Computed values

At the HSEsol level, NbS2I2 [C2/m] shows a calculated min. direct gap of 2.33 eV, a calculated electronic band gap Eg with SOC included of 2.17 eV, a ρ of 4.63 g/cm3 and an energy relative to the most stable decomposition products of -84 meV per atom.

According to HSE06 hybrid DFT, orthorhombic cesium telluride (Cs₂Te) [Pnma] has a calculated min. direct gap of 2.65 eV. Experimentally, it has a band gap of 3.3 eV.

At the HSE06 hybrid DFT level, tetragonal RbTlS₂ [I4̄m2] shows a calculated min. direct gap of 1.77 eV.

According to r²SCANh, tetragonal Tl₂LaClF₄ [P4/mmm] has a calculated min. direct gap of 4.06 eV, a ρ of 6.56 g/cm3 and an energy relative to the most stable decomposition products of 18 meV per atom.

According to r2SCAN meta-GGA, rhombohedral La₂MgRuO₆ [R3̄] has a calculated min. direct gap of 0.61 eV.

According to r2SCAN meta-GGA, orthorhombic K₂Ba(O₂)₂ [Ibam] has a calculated min. direct gap of 3.39 eV.

According to HSE06 hybrid DFT, triclinic CaPoF₆ [P1̄] has a calculated min. direct gap of 6.26 eV and a ρ of 5.21 g/cm3.

According to r2SCAN meta-GGA, rhombohedral SrPtF₆ [R3̄] has a calculated min. direct gap of 3.30 eV.

At the HSE06 hybrid DFT level, Tl2AgGaF6 [R3] shows a calculated min. direct gap of 4.89 eV.

According to HSE06 hybrid DFT, rhombohedral RbBrCl₂ [R3̄m] has a calculated min. direct gap of 3.84 eV.

At the HSE06 hybrid DFT level, monoclinic TlAgW₂O₈ [P2] shows a calculated min. direct gap of 1.88 eV.

At the HSE06 hybrid DFT level, rhombohedral PbGeF₆ [R3̄m] shows a calculated min. direct gap of 7.52 eV.

At the r²SCANh level, tetragonal RaTiO₃ [P4mm] shows a calculated min. direct gap of 3.65 eV, a ρ of 7.74 g/cm3 and an energy relative to the most stable decomposition products of -11 meV per atom.

According to r2SCAN meta-GGA, hexagonal CrB₃Se₆ [P6₃/m] has a calculated min. direct gap of 1.45 eV.

According to HSE06 hybrid DFT, tetragonal BAsS₄ [I4̄] has a calculated min. direct gap of 2.78 eV.

According to r2SCAN meta-GGA, lithiated spinel LiVO₂ has a calculated min. direct gap of 0.41 eV.

At the HSE06 hybrid DFT level, trigonal SrZn₂Sb₂ [P3̄m1] shows a calculated min. direct gap of 0.35 eV. In the lab, it shows a band gap of 0.27 eV (polycrystal, thermal gap from the Seebeck maximum).

According to HSE06 hybrid DFT, K2LuTe2Cl [P63/mmc] has a calculated min. direct gap of 3.01 eV.

At the HSE06 hybrid DFT level, rhombohedral Cd₅Te₃Se₂ [R3m] shows a calculated min. direct gap of 1.07 eV.

At the HSE06 hybrid DFT level, tetragonal YBi₂O₄Cl [P4/mmm] shows a calculated min. direct gap of 2.79 eV.

According to r2SCAN meta-GGA, trigonal LiMg₂PS [P3m1] has a calculated min. direct gap of 2.35 eV.

At the PBE0 level, rhombohedral rubidium hexafluorohafnate (Rb₂HfF₆) [R3̄] shows a calculated min. direct gap of 9.17 eV, a ρ of 2.88 g/cm3 and an energy relative to the most stable decomposition products of 11 meV per atom.

At the HSE06 hybrid DFT level, tetragonal HoAgSe₂ [P4̄2₁m] (remark: 4f levels left out) shows a calculated min. direct gap of 1.83 eV.

According to HSE06 hybrid DFT, In2TiBr6 [P4/mnc] has a calculated min. direct gap of 1.89 eV.

According to HSE06 hybrid DFT, cubic NaBa₄B₃N₆ [Im3̄m] has a calculated min. direct gap of 3.73 eV.

At the HSE06 hybrid DFT level, monoclinic Fe₂SeS₃ [Pc] shows a calculated min. direct gap of 2.57 eV.

According to r2SCAN meta-GGA, Na4Ca5Mn2Te9 [I4/mmm] has a calculated min. direct gap of 2.08 eV.

At the HSE06 hybrid DFT level, CsMn2AsTe [I4mm] shows a calculated min. direct gap of 1.84 eV.

According to HSE06 hybrid DFT, Y7Ir5Te8 [Amm2] has a calculated min. direct gap of 0.99 eV.

According to r2SCAN meta-GGA, orthorhombic Li₃(CN₂)(N₃) [Cmcm] has a calculated min. direct gap of 3.74 eV.

According to HSE06 hybrid DFT, tetragonal Pb₂ThO₄ [I4/mmm] has a calculated min. direct gap of 2.89 eV.

At the HSE06 hybrid DFT level, monoclinic VReO₆ [Pc] shows a calculated min. direct gap of 2.12 eV.